Simulation summary

Ru2RhAl3 (P-3m1), neutral Ru vacancy, 36-atom cell, from the pure elements by MACE-MPA-0 (machine-learned potential) → defect formation enthalpy ΔHf 1.48 eV
Y2CN2O2 (P63/mmc), B substituting for C, 1 in 6 by DFT-PBEsol → total spin magnetic moment of the cell 1 μB, maximum local spin moment 0.167 μB
trigonal WTaSSe3 (P-3m1), substitutional antimony on the selenium site (Sb_Se) (site 2 of 3), 1 out of 18 by HSE06+D3(BJ) → substitution energy E_sub 1.97 eV
tetragonal NiIrSrSb2 (P4/nmm), (100) slab, film 13.6 angstroms in thickness by hybrid DFT (HSE06) → work function φ 4.07 eV
trigonal SnTi2Ba3O9 (P-3m1), neutral barium-site vacancy (V_Ba) (site 2 of 2), 30-atom simulation cell by PBEsol+SOC → total spin magnetic moment of the cell 1.992 μB, maximum local spin moment 0.427 μB, largest orbital moment magnitude on any atom 0.005 μB
orthorhombic PtRhW (Imm2), (110) slab, film 8.9 angstroms in thickness by PET-OMat-S (machine-learned potential) → surface energy σ 2.20 J/m2
BeZn3Te4 (P3m1), Ag substituting for Be, 1 in 4 by DFT-PBEsol → substitution energy E_sub 0.85 eV
rhombohedral Bi2HgRb2Cs2 (R-3m), (11-20) slab, film 6.4 angstroms in thickness by DFT (LDA) (remark: doubtful: it includes the strain energy of another functional's geometry) → surface energy σ 0.19 J/m2
orthorhombic Ir3RhCo2Sr3Ge6 (F222) by MACE-MPA-0 (machine-learned potential) → heat of formation -0.61 eV/atom
orthorhombic Al4RuMo (Cmmm), (100) slab, film 4.5 angstroms in thickness by vdW-DF-C09 → work function φ 4.30 eV
orthorhombic CoRu5W2 (Amm2), substitutional tantalum on the tungsten site (Ta_W) (site 1 of 2), 1 out of 8 by DFT (LDA) (remark: doubtful: it includes the strain energy of another functional's geometry) → substitution energy E_sub -0.31 eV
trigonal Ru3Nb2Ti (P-3m1), (10-10) slab, film 15.2 angstroms in thickness by vdW-DF3-opt2 (remark: doubtful: the cells may differ in a second way, such as a distortion that only some of them made, so their differences needn't come from the stated change) → density of states within about 0.2 eV of the Fermi energy 0.766 states/eV per atom
orthorhombic Ni4PdFe3 (Pmma), substitutional ruthenium on the iron site (Ru_Fe) (site 3 of 3), 1 out of 12 by DFT (LDA) → density of states within about 0.4 eV of the Fermi energy 0.993 states/eV per atom, spin polarization P close to the Fermi level -41.07 %, total spin magnetic moment of the cell 42.12 μB, maximum local spin moment 2.847 μB
tetragonal SnHf8 (I4/mmm), (101) slab, film 7.8 angstroms in thickness by hybrid DFT (HSE06) → calculated energy band gap 0.00 eV
SnGe3Si (Cm), N substituting for Ge (site 1 of 6), 1 in 18 by DFT (LDA) (remark: doubtful: it includes the strain energy of another functional's geometry) → substitution energy E_sub 0.81 eV
HfRu2Si2 (I4/mmm), Ga substituting for Si, 1 in 10 by DFT (r2SCAN) → unit-cell parameter a 4.080 Å, c lattice constant 9.277 Å, ⟨d⟩ from the doped site to its 5 NNs 2.418 Å, relative change in volume per atom 0.738 %
rhombohedral AgPd4Sc3 (R-3m), neutral scandium-site vacancy (V_Sc) (14-fold site), 32-atom simulation cell by GAM → density of states within about 0.4 eV of the Fermi energy 0.642 states/eV per atom
monoclinic PbTl2NiO6 (C2), neutral oxygen-site vacancy (V_O) (site 2 of 3), 30-atom simulation cell by DFT (r2SCAN) → maximum atomic displacement in the host lattice 1.469 Å
orthorhombic W2B3 (Imm2), (010) slab, film 12.3 angstroms in thickness by HISS → calculated energy band gap 0.00 eV
tetragonal Ba2TeH2 (I4/mmm) by DFT-PBEsol → K0 34 GPa
rhombohedral lanthanum sesquisulfide (R-3c) by DFT-PBEsol → mean atomic volume 28.5 Å³ per atom; vs experiment: La2S3 (Pnma): volume = 25.78 Å³/atom (diffraction)
MgZnPb6S6Se2 (Imm2) by hybrid DFT (HSE06) → average distance from Zn to its 6 nearest neighbors 2.774 Å
monoclinic Sn3ZrSe8 (P2/m), freestanding sheet, 2L by OFR2 → E_vac − E_CBM 5.73 eV
Sn6SSe5 (C2/m), (010) surface, 18.9 Å film by HISS → work function φ 4.31 eV
tetragonal ordered Sn0.1Ge0.9 (I-4m2) by GFN1-xTB (tight binding) → density of states within about 0.4 eV of the Fermi energy 0.075 states/eV per atom
monoclinic TiHf3S4Se4 (Cm), freestanding sheet, 2L by MVS (remark: doubtful) → E_vac − E_VBM 6.32 eV
rhombohedral CuNiCa2 (R3m), (11-20) slab, film 4.0 angstroms in thickness by DFT-PBEsol → density of states within about 0.2 eV of the Fermi energy 0.733 states/eV per atom
tetragonal ZrY2Sb3 (I4/mmm) by DFT-PBEsol → heat of formation -0.99 eV/atom
BaTeI (Immm), (010) surface, 9.7 Å film by EV93 → E_vac − E_VBM 4.42 eV
Ni2ZrMg, (010)-cut slab, ca. 10 Å thick, in the ordered crystal's own setting, outermost Mg sites occupied by Cd by DFT (r2SCAN) → work function φ 3.94 eV
Li2BaSrBi2 (P-3m1) by PET-OMat-S (machine-learned potential) → elastic modulus C44 22.39 GPa, ν_VRH 0.209, longitudinal sound speed in the polycrystalline material 3.009 km/s, shear sound speed (polycrystalline) 1.825 km/s, Debye temperature from elastic constants 189.4 K
MgZn3W4O16 (P2), neutral Mg interstitial, 24-atom cell, from the pure elements by hybrid DFT (HSE06) (remark: doubtful: it includes the strain energy of another functional's geometry) → defect formation enthalpy ΔHf 0.09 eV